monoclinic Mo2S3Se (P21/m)
functional: LDA (VWN)
calculated energy gap: 0.74 eV
lab value: Mo2S3Se (alloy, P63/mmc): optical gap 1.79 eV (1 layer, photoluminescence)